Calculated properties

formula  space group  method  result  experiment
U(PO4)F  Pnma  r²SCAN+U shifted to the HSE06 gap  onset of direct absorption at 1 per μm 3.43 eV; calculated onset above band gap 0.07 eV; onset of direct absorption at 10 per μm 5.39 eV; direct absorption at 589 nm 0.00 per μm; efficiency of an ideal solar cell 0.5 μm thick by direct absorption 1.4 %  -
CsTmMgS3  Cmcm  r²SCAN+rVV10  nearest neighbours (Mg–S) 2.39 Å; nearest neighbours (Tm–S) 2.72 Å; nearest neighbours (Cs–S) 3.52 Å  -
Ni2SnP  Pnma  r2SCAN  resistivity times mean free path along worst axis 25.2 ×10⁻¹⁶ Ω m²  -
Ti4AuAlC2  P-6m2  r2SCAN  mean Bader basin volume (Ti) 9.7 Å³; mean Bader basin volume (Au) 23.6 Å³; mean Bader basin volume (Al) 22.4 Å³; mean Bader basin volume (C) 13.0 Å³  -
YSc3Cu2  Pmc21  r2SCAN  formation energy -0.1 eV/atom  -
MgMoIr2  P4/mmm  r2SCAN  volume 15 Å³/atom  -
PtGe2Te2Se2  C2/m  r²SCAN+rVV10  shear modulus 25.0 GPa; Young's modulus 61.1 GPa; Poisson ratio 0.22; density 7.06 g/cm³; hydrostatic bulk modulus 27.5 GPa; universal anisotropy index 2.7  -
CuMn2(PO4)3  P-1  r²SCAN+U  energy above hull 50 meV/atom; density 3.66 g/cm³  -
CrRh6Zn  P4/mmm  r2SCAN  volume 14 Å³/atom  -
Tl2ZnV3F12  C2/m  r²SCAN+U  states at Fermi level with spin-orbit coupling 0.13 per eV per atom  -
ZrTiV4  I-4m2  r2SCAN  shear modulus 13.0 GPa; Young's modulus 37.7 GPa; Poisson ratio 0.44; density 5.94 g/cm³; hydrostatic bulk modulus 113 GPa; universal anisotropy index 1.9  -
CoThI  P-3m1  r²SCAN+rVV10  electrons per atom (filled shells, I 5p) 5.2; band centre from the Fermi level (filled shells, I 5p) -3.78 eV  -
TlSr2MnO5  P4/mmm  r²SCAN+U  nearest neighbours (Mn–O) 1.87 Å; nearest neighbours (Tl–O) 2.10 Å; nearest neighbours (Sr–O) 2.51 Å  -
Sc3NiPd2Sn3  P-62m  r2SCAN  plasma frequency 3.08 eV; rms Fermi velocity 5.21 ×10⁵ m/s; resistivity times mean free path 27.7 ×10⁻¹⁶ Ω m²; lowest plasma frequency 1.35 eV; highest plasma frequency 4.98 eV; resistivity times mean free path along best axis 11.1 ×10⁻¹⁶ Ω m²  -
Sc6GaAs2  P-62m  r2SCAN  unscreened plasma energy of free electrons 1.75 eV; least unscreened plasma energy over polarisations 1.43 eV; lowest plasmon 15.55 eV; sunlight absorbed by an opaque piece 55 %; daylight through a 10 nm film 31 %; width of hyperbolic range 0.00 eV  -
Ni5Rh4  I4/mmm  r2SCAN  nearest neighbours (Ni–Rh) 2.52 Å; nearest neighbours (Ni–Ni) 2.55 Å  -
type IV KGdP4O12  -  r2SCAN  volume 13 Å³/atom  volume = 13.55 Å³/atom (293 K, diffraction)
TlAuI2Br6  P-1  r²SCAN+rVV10  formation energy -0.3 eV/atom  -
C24H23BrO3  P1  r²SCAN+rVV10  electrons per atom (filled shells, C 2p) 2.8; band centre from the valence band top (filled shells, C 2p) -5.13 eV; electrons per atom (filled shells, H 1s) 0.7; band centre from the valence band top (filled shells, H 1s) -5.76 eV; electrons per atom (filled shells, O 2p) 4.4; band centre from the valence band top (filled shells, O 2p) -4.91 eV  -
Rb2SrCr2O8  R-3m  r2SCAN  r2SCAN gap without the coupling 3.21 eV  -
Sc2NiGa8  P4/mmm  r2SCAN  colour CIELAB (L*) 84; colour CIELAB (a*) -2; colour CIELAB (b*) -1; colour CIELAB (C*) 2  -
Ca2Cu2Sn3  Cmcm  r2SCAN  resistivity times mean free path along worst axis 44.6 ×10⁻¹⁶ Ω m²  -
Rh2InP  Pmmn  r2SCAN  reflectance (450 nm) 49 %; reflectance (550 nm) 53 %; reflectance (633 nm) 53 %; reflectance (650 nm) 53 %  -
LiCr5Te8  F-43m  r²SCAN+rVV10  plasma frequency 1.28 eV; rms Fermi velocity 3.07 ×10⁵ m/s; resistivity times mean free path 111 ×10⁻¹⁶ Ω m²; spin polarisation of current 100 %  -
LaMgPd5P2  P4/mmm  r2SCAN  plasma frequency 3.47 eV; rms Fermi velocity 5.96 ×10⁵ m/s; resistivity times mean free path 25.5 ×10⁻¹⁶ Ω m²; lowest plasma frequency 2.87 eV; highest plasma frequency 3.74 eV; resistivity times mean free path along best axis 22.6 ×10⁻¹⁶ Ω m²  -
Cs2TlNpCl6  Pmmn  r²SCAN+U  other spins edge below the valence band top 1.61 eV; other spins edge above the conduction band bottom 0.40 eV  -
SrNi2P3  P21/c  r²SCAN with spin–orbit coupling  valence spin splitting 0.00 meV; valence spin splitting coefficient α 0.00 eV Å; conduction spin splitting 0.00 meV; conduction spin splitting coefficient α 0.00 eV Å  -
Sr3Tc2O7  I4/mmm  r2SCAN  gap slope with pressure -12.3 meV/GPa; calculated gap slope with log volume 1.93 eV; log moment slope with log volume 0.53; hydrostatic bulk modulus 157 GPa  -
SrAg2P4O12  P4/nbm  r2SCAN  hole mass (in the ab plane) 3.9 m_e; hole mass (along c) 2.3 m_e  -
Tl3Y2PuS6  C2/m  r²SCAN+rVV10  electron mass (at 3° from a) 9.0 m_e; electron mass (along b) 23 m_e  -
TlMnGaSe3  P21/m  r²SCAN+rVV10  magnetic moment 0.0 μB/atom  -
NbCoRh2  P4/mmm  r2SCAN  formation energy -0.4 eV/atom  -